AgBiP2Se6 (R-3): calculated and measured properties

### Highest zone-center phonon (calculated without LO-TO splitting)
| source | value | notes |
|---|---|---|
| r2SCAN+rVV10 | 454 cm⁻¹ | calculated |
| expt. | 461 cm⁻¹ | 300 K, micro-Raman |
| expt. | 462 cm⁻¹ | single crystal, Raman |

### Band gap
| source | value | notes |
|---|---|---|
| DFT-HSE06 | 2.05 eV | calculated |
| MS2 | 1.73 eV | calculated |
| HSE06, corrected for spin-orbit coupling | 1.84 eV | calculated |
| DFT-PBE | 1.29 eV | calculated |
| PBE+D3 | 1.20 eV | calculated |
| r2SCAN0, on the r2SCAN+rVV10 structure | 2.88 eV | calculated |
| optB88-vdW | 1.07 eV | calculated |
| DD-r2SCANH with spin-orbit coupling, on the r2SCAN+rVV10 structure | 1.75 eV | calculated |
| G₀W₀@HSE06, on the r2SCAN+rVV10 structure | 2.38 eV | calculated |
| PBE0 | 2.93 eV | calculated |
| DFT-r2SCAN | 1.70 eV | calculated |
| DFT-PBEsol | 1.14 eV | calculated |
| r2SCAN with spin-orbit coupling, on the r2SCAN+rVV10 structure | 1.29 eV | calculated |
| LC-ωPBE, on the r2SCAN+rVV10 structure | 6.26 eV | calculated |
| expt. | 1.4 eV | powder, 295 K, diffuse reflectance |
| expt. | 1.44 eV | single crystal, optical transmission |
| expt. | 1.6 eV | an indirect gap, at 20 K, by optical transmission, on a thin flake |

### Direct gap
| source | value | notes |
|---|---|---|
| DFT-PBE | 1.43 eV | calculated |
| BEEF-vdW | 1.52 eV | calculated |
| DFT-PBEsol | 1.34 eV | calculated |
| r2SCAN+rVV10 | 1.67 eV | calculated |
| r2SCAN, corrected for spin-orbit coupling | 1.43 eV | calculated |
| HSEsol | 2.21 eV | calculated |
| PBE0 | 3.09 eV | calculated |
| HSE06, corrected for spin-orbit coupling | 1.96 eV | calculated |
| SCAN | 1.74 eV | calculated |
| rev-vdW-DF2 | 1.19 eV | calculated |
| LAK | 1.95 eV | calculated |
| DFT (LDA) | 1.22 eV | calculated |
| an optimally tuned hybrid with spin-orbit coupling, on the r2SCAN+rVV10 structure | 1.79 eV | calculated |
| DFT-r2SCAN | 1.80 eV | calculated |
| expt. | 1.67 eV | smallest direct gap, at 20 K, by thermoreflectance, on a thin flake |
| expt. | 1.67 eV | smallest direct gap, 20 K, micro-thermoreflectance |

### Lattice constant a
| source | value | notes |
|---|---|---|
| DFT-PBEsol | 6.604 Å | calculated |
| r2SCAN+rVV10 | 6.665 Å | calculated |
| DFT-r2SCAN | 6.709 Å | calculated |
| MS2 | 6.668 Å | calculated |
| DFT (LDA) | 6.545 Å | calculated |
| BEEF-vdW | 6.823 Å | calculated |
| r2SCAN+D3 | 6.662 Å | calculated |
| r2SCAN+D4 | 6.673 Å | calculated |
| rVV10 | 6.786 Å | calculated |
| DFT-PBE | 6.751 Å | calculated |
| PBE+D3 | 6.637 Å | calculated |
| DFT-HSE06 | 6.71 Å | calculated |
| r2SCAN0 | 6.693 Å | calculated |
| PBE0 | 6.711 Å | calculated |
| expt. | 6.652 Å | 293 K, diffraction |
| expt. | 6.644 Å | powder X-ray diffraction |

### Lattice constant c
| source | value | notes |
|---|---|---|
| DFT-PBE | 45.17 Å | calculated |
| r2SCAN+D3 | 39.98 Å | calculated |
| r2SCAN+rVV10 | 40.04 Å | calculated |
| DFT-PBEsol | 39.92 Å | calculated |
| HSE06+D3 | 38.57 Å | calculated |
| PBE0 | 44.68 Å | calculated |
| r2SCANh | 41.91 Å | calculated |
| optB88-vdW | 39.91 Å | calculated |
| DFT (LDA) | 38.54 Å | calculated |
| vdW-DF-cx | 39.2 Å | calculated |
| MS2 | 42.34 Å | calculated |
| DFT-HSE06 | 44.08 Å | calculated |
| r2SCAN+D3(BJ) | 39.96 Å | calculated |
| DFT-r2SCAN | 41.8 Å | calculated |
| expt. | 39.636 Å | powder X-ray diffraction |
| expt. | 39.615 Å | single crystal, 298 K, single-crystal X-ray diffraction |

### Volume
| source | value | notes |
|---|---|---|
| PBE+D3 | 24.77 Å³/atom | calculated |
| MS2 | 27.18 Å³/atom | calculated |
| DFT-PBEsol | 25.14 Å³/atom | calculated |
| vdW-DF-cx | 24.91 Å³/atom | calculated |
| r2SCAN-L | 27.15 Å³/atom | calculated |
| DFT (LDA) | 23.83 Å³/atom | calculated |
| DFT-PBE | 29.71 Å³/atom | calculated |
| optB86b-vdW | 25.49 Å³/atom | calculated |
| r2SCAN+D3(BJ) | 25.6 Å³/atom | calculated |
| PBE0 | 29.05 Å³/atom | calculated |
| r2SCAN0 | 27.16 Å³/atom | calculated |
| HSEsol | 25.75 Å³/atom | calculated |
| DFT-r2SCAN | 27.16 Å³/atom | calculated |
| DFT-HSE06 | 28.64 Å³/atom | calculated |
| expt. | 25.30 Å³/atom | 293 K, diffraction |